Calculated properties

When tetragonal Cr₂SrP₂ (I4/mmm) is calculated with r²SCAN, the volume per atom is 18.9 Å³ per atom.

When monoclinic La₆NTe₅ (C2/m) is calculated with r2SCAN+rVV10, the volume per atom is 30.9 Å³ per atom.

We ran r²SCAN on Ta7Ir6 (R-3m) and found that its volume per atom is 16.4 Å³ per atom.

When triclinic Al₂₄Pt₉La₄ (P-1) is calculated with r²SCAN, the volume per atom is 17.6 Å³ per atom.

When tetragonal PaK₃Te₈ (I-42m) is calculated with r2SCAN+rVV10, the volume per atom is 39.4 Å³ per atom.

We ran r²SCAN on rhombohedral Ga₂Pd₄MgSc (R-3m) and found that its volume per atom is 15.4 Å³ per atom.

When monoclinic GaAu₃Ag₂ (C2/c) is calculated with r²SCAN, the volume per atom is 17.3 Å³ per atom.

When monoclinic CuHF₃ (P2₁/c) is calculated with r2SCAN+U, the volume per atom is 10.3 Å³ per atom.

We ran r2SCAN+rVV10 on triclinic Al₂HgTeSe₃ (P1) and found that its volume per atom is 27.2 Å³ per atom.

We ran r²SCAN on YAg3Ti4O12 (Im-3) and found that its volume per atom is 10.9 Å³ per atom.

As measured, K3LuV2O8 (P-3m1) has a volume of 16.07 Å³/atom (293 K, diffraction). We ran r²SCAN on K3LuV2O8 (P21/m) and found that its volume per atom is 15.8 Å³ per atom.

Experiment gives MgSO4·11H2O (P-1) a volume of 8.99 Å³/atom (4 K, diffraction). We ran r2SCAN+rVV10 on meridianiite (MgSO₄·11H₂O) and found that its volume per atom is 8.7 Å³ per atom.

When La2Au4InGa3 (P-4m2) is calculated with r²SCAN, the volume per atom is 21.6 Å³ per atom.

We ran r²SCAN on orthorhombic FeMn₃As₂ (Ibam) and found that its volume per atom is 15.1 Å³ per atom.

When Rb3Tl2NpSe6 (C2/m) is calculated with r2SCAN+rVV10, the volume per atom is 31.0 Å³ per atom.

We ran r²SCAN on monoclinic Yb₆Cl₁₃ (C2/c) and found that its volume per atom is 24.3 Å³ per atom.

When monoclinic Sn₅Ge₃Br₁₆ (Cm) is calculated with r2SCAN+rVV10, the volume per atom is 33.6 Å³ per atom.

When hexagonal PtMnSi (P-6m2) is calculated with r²SCAN, the volume per atom is 14.6 Å³ per atom.

When tetragonal RuLaSbO (P4/nmm) is calculated with r²SCAN, the volume per atom is 20.2 Å³ per atom.

When rhombohedral CoK₃Rb₃F₈ (R-3m) is calculated with r2SCAN+U, the volume per atom is 20.3 Å³ per atom.

We ran r²SCAN on tetragonal Fe₂TiB₂ (I4/mmm) and found that its volume per atom is 9.7 Å³ per atom.

When tetragonal InZnRh₂ (P4/mmm) is calculated with r²SCAN, the volume per atom is 14.9 Å³ per atom.

We ran r2SCAN+rVV10 on monoclinic UAu₂CsI₈ (C2/m) and found that its volume per atom is 42.3 Å³ per atom.

When Zn4In2Ga5 (P-1) is calculated with r²SCAN, the volume per atom is 18.8 Å³ per atom.

When orthorhombic Ir₇Fe₅ (Cmmm) is calculated with r²SCAN, the volume per atom is 13.4 Å³ per atom.

When tetragonal In₂GeSe (I-42d) is calculated with r2SCAN+rVV10, the volume per atom is 29.2 Å³ per atom.

We ran r2SCAN+rVV10 on monoclinic HoPm₂Rb₃Se₆ (C2/m) and found that its volume per atom is 31.1 Å³ per atom.

When GdDyS2Cl2 (Pmm2) is calculated with r2SCAN+rVV10, the volume per atom is 26.7 Å³ per atom.

We ran r2SCAN+rVV10 on monoclinic Ga₂Cu₂Se₇Cl₈ (C2/c) and found that its volume per atom is 27.1 Å³ per atom.

When tetragonal Pt₆BaSb₄ (I-42m) is calculated with r²SCAN, the volume per atom is 22.0 Å³ per atom.

We ran r²SCAN on Zr3Mn2Rh (P4/mmm) and found that its volume per atom is 18.3 Å³ per atom.

When trigonal Zr₂Hf₃Sc₄ (P3m1) is calculated with r²SCAN, the volume per atom is 23.7 Å³ per atom.